Task: estimate the PET-OMat-S (machine-learned potential) result for monoclinic BaBiO3 (space group C2/m).
Answer: cell volume per atom 17.2 Å3/atom
Experiment gives it a volume of 16.42 Å³/atom (diffraction).